{"formula": "L12 Pd3Fe", "sg": "Pm-3m", "case": "(111) surface, 4.4 Å film", "xc": "PBEsol", "largest single-site spin moment (m_max) [μB]": 3.263}
{"formula": "MnCr2S4", "sg": "I41/amd", "xc": "PBEsol", "largest single-site spin moment (m_max) [μB]": 3.878, "experiment": "MnCr2S4 (Fd-3m): ordered moment = 4.7 μB (for Mn, at 4.2 K, by neutron diffraction)"}
{"formula": "SnGe3O8", "sg": "Cmmm", "case": "neutral Ge vacancy (site 1 of 2), 24-atom cell", "xc": "PBEsol", "remark": "doubtful", "largest single-site spin moment (m_max) [μB]": 0.348}
{"formula": "manganese phosphorus trisulfide", "sg": "C2/m, no. 12", "xc": "r²SCAN+rVV10", "remark": "not the ground state", "largest single-site spin moment (m_max) [μB]": 4.421, "experiment": "ordered moment = 4.43 μB (for Mn, by neutron diffraction)"}
{"formula": "Ni4SiGeO8", "sg": "F-43m, no. 216", "xc": "PBE+U", "remark": "doubtful", "largest single-site spin moment (m_max) [μB]": 1.787}
{"formula": "β-H2CoO2", "case": "freestanding sheet, 1 layer", "xc": "HSE06", "largest single-site spin moment (m_max) [μB]": 2.722}
{"formula": "Sc9Al9SN17", "sg": "P31m, no. 157", "xc": "PBE", "largest single-site spin moment (m_max) [μB]": 0.174}
{"formula": "Cs2NiO2", "sg": "I4/mmm, no. 139", "xc": "LDA", "largest single-site spin moment (m_max) [μB]": 1.145}
{"formula": "Ba2ZrMnO6", "sg": "P4/mmm, no. 123", "xc": "HSE06", "remark": "not the ground state", "largest single-site spin moment (m_max) [μB]": 2.712}
{"formula": "InAl3P2As2", "sg": "Pm, no. 6", "case": "tin dopant on a phosphorus site (next to 3 Al and 1 In), under +2.4% of biaxial strain in the (001) plane ({0001} on the underlying hexagonal axes), 1 in 8", "xc": "r2SCAN", "largest single-site spin moment (m_max) [μB]": 0.203}
{"formula": "Ga4AlAs5", "sg": "R3m", "case": "neutral As vacancy (site 4 of 5), 40-atom cell", "xc": "PBE+D3(BJ)", "largest single-site spin moment (m_max) [μB]": 0.174}
{"formula": "PbMnCl2I2", "sg": "P2/m", "xc": "LDA (VWN)+U", "largest single-site spin moment (m_max) [μB]": 4.606}
{"formula": "chromium sulfide bromide", "sg": "Pmmn, no. 59", "xc": "LDA", "largest single-site spin moment (m_max) [μB]": 3.215, "experiment": "ordered moment = 3.09 μB (for Cr, at 1.8 K, by neutron diffraction, on a powder)"}
{"formula": "Li2CrF6(100) surface", "sg": "P42/mnm, no. 136", "case": "9.1 Å film", "xc": "PBEsol", "largest single-site spin moment (m_max) [μB]": 1.599}
{"formula": "CdMnTe2(11-20) surface", "sg": "R3m, no. 160", "case": "4.6 Å film", "xc": "vdW-DF2", "remark": "not the ground state", "largest single-site spin moment (m_max) [μB]": 4.677}
{"formula": "Fe2Ni", "sg": "I4/mmm, no. 139", "case": "neutral nitrogen interstitial defect, 27-atom cell", "xc": "PBE", "remark": "doubtful", "largest single-site spin moment (m_max) [μB]": 2.610}